At the DFT-r2SCAN level, Li2Cu2F7 (Cc) shows an atomic volume of 11.5 Å^3/atom.
At the DFT-r2SCAN level, Al2Ta3 (P4/mbm, tetragonal) shows a ΔH_f of -0.28 eV atom⁻¹.
According to DFT-PBE, VBO3 (Pnma, orthorhombic) has a calculated density of 3.88 g cm⁻³, a decomposition energy (negative if stable) of 47 meV/atom, an atomisation energy per atom of 6.48 eV atom⁻¹ and a density of states at the Fermi energy of 0.17 per eV per atom.
At the r²SCAN+D4 level, SbNH3Cl5 (P1, triclinic) shows a total magnetic moment per atom of 0.00 μB per atom.
According to DFT-PBE, LiIn (Fd-3m) has a ΔH_f of -0.27 eV atom⁻¹.
At the r²SCAN+U level, Fe2AsF3 (I-4m2, tetragonal) shows a calculated density of 3.80 g cm⁻³ and a decomposition energy (negative if stable) of 340 meV/atom.
Experimentally, NaOH (Cmcm) has a density of 2.03 g/cm³ and a cohesive energy of 999.75 kJ/mol (enthalpy of atomisation at 298 K). At the DFT-PBE level, NaOH (R-3, rhombohedral) shows a calculated density of 1.55 g cm⁻³, a decomposition energy (negative if stable) of 42 meV/atom and an atomisation energy per atom of 3.44 eV atom⁻¹.
According to DFT-PBE, distorted rutile CrF2 has a total magnetic moment per atom of 0.00 μB per atom.
Experimentally, OsSi2 (orthorhombic, Cmce) has a density of 9.66 g/cm³. At the DFT-r2SCAN level, OsSi2 (C2/m, monoclinic) shows a calculated density of 9.65 g cm⁻³, a decomposition energy (negative if stable) of 72 meV/atom, an atomisation energy per atom of 6.23 eV atom⁻¹ and a density of states at the Fermi energy of 0.09 per eV per atom.
In the lab, MgCl2 (R-3m) shows a band gap of 9.2 eV. In the lab, MgCl2 (hexagonal, R-3m) shows a density of 2320 kg/m³ (298 K). According to r²SCANh, MgCl2 (P-31m) has a calculated smallest direct gap of 6.12 eV and a calculated density of 2.49 g cm⁻³.
At the DFT-r2SCAN level, LuHoS3 (R3, rhombohedral) shows a ΔH_f of -2.35 eV atom⁻¹.
At the DFT-r2SCAN level, Ba3AsI3 (P21/m, monoclinic) shows a ΔH_f of -1.89 eV atom⁻¹.
In the lab, Au3Cd (P4/mmm) shows a volume of 17.46 Å³/atom (diffraction). According to DFT-r2SCAN, Au3Cd (I4/mmm) has an atomic volume of 18.0 Å^3/atom.
According to DFT-r2SCAN, Co2Sr2O5 (Cc, monoclinic) has a ΔH_f of -2.07 eV atom⁻¹.
At the r²SCAN+rVV10 level, Ga2CrS4 (C2/m) shows an atomic volume of 20.1 Å^3/atom.
According to DFT-PBE, MnCsI3 (P63/mmc, hexagonal) has a ΔH_f of -0.91 eV atom⁻¹.
According to DFT-PBE, Y4AsP2 (C2/c, monoclinic) has a ΔH_f of -1.40 eV atom⁻¹.
At the r²SCAN+U+rVV10 level, Fe2OF4·4H2O (Immm, orthorhombic) shows a calculated density of 2.38 g cm⁻³ and a decomposition energy (negative if stable) of 44 meV/atom.
As measured, PbO (P4/nmm) has a smallest direct gap of 2.84 eV (300 K, optical absorption). According to DFT-HSE06, PbO (Ibam, orthorhombic) has a calculated smallest direct gap of 3.15 eV.
When Fe3O4 (Fd-3m) is measured, the ordered moment is 3.82 μB (for Fe, A site, polarized neutron diffraction). When Fe3O4 (magnetite, Fd-3m) is measured, the saturation magnetisation is 0.603 T (298 K). According to r²SCAN+U, Fe3O4 (Cm, monoclinic) has a maximum local magnetic moment of 3.93 μB and a saturation magnetic polarisation J_s of 0.62 T.
At the DFT-r2SCAN level, SrAl2ThO6 (Pmma) shows a calculated density of 7.24 g cm⁻³ and an atomisation energy per atom of 6.75 eV atom⁻¹.
At the r²SCAN+U level, VAlMnO4 (Imma, orthorhombic) shows an atomic volume of 10.5 Å^3/atom.
At the DFT-r2SCAN level, AgLi3B2 (P3m1, trigonal) shows a ΔH_f of -0.15 eV atom⁻¹.
At the DFT-r2SCAN level, Al2Zn2Lu (Cmmm, orthorhombic) shows a compression modulus of 86 GPa.
At the DFT-PBE level, CuS4 (P2) shows a calculated density of 1.99 g cm⁻³, an atomisation energy per atom of 3.20 eV atom⁻¹ and a density of states at the Fermi energy of 0.32 per eV per atom.
At the r²SCANh level, ZnAlAsTe (Pmn21) shows a ΔH_f of -0.59 eV atom⁻¹.
According to G₀W₀@HSE06, PdK2BrF3 (Pmc21, orthorhombic) has a lowest direct QP gap from one-shot GW starting from HSE06 of 4.79 eV and an E_g^dir − E_g (HSE06+G0W0) of 0.01 eV.
At the DFT-r2SCAN level, ZrK2Ge2O7 (C2/c, monoclinic) shows a ΔH_f of -2.43 eV atom⁻¹.
At the r²SCAN+rVV10 level, Cd2Ti3 (I4/mmm, tetragonal) shows a calculated density of 6.71 g cm⁻³, a decomposition energy (negative if stable) of 37 meV/atom, an atomisation energy per atom of 3.53 eV atom⁻¹ and a density of states at the Fermi energy of 0.75 per eV per atom.
At the DFT-HSE06 level, Cu3SiBS5 (P1) shows a calculated band-gap energy of 2.62 eV.
According to r²SCAN+D4, SbBr4Cl (Pmmn) has an atomic volume of 35.8 Å^3/atom.
According to r²SCAN+rVV10, ThPbF6 (Pmc21, orthorhombic) has a calculated density of 8.41 g cm⁻³ and an atomisation energy per atom of 5.64 eV atom⁻¹.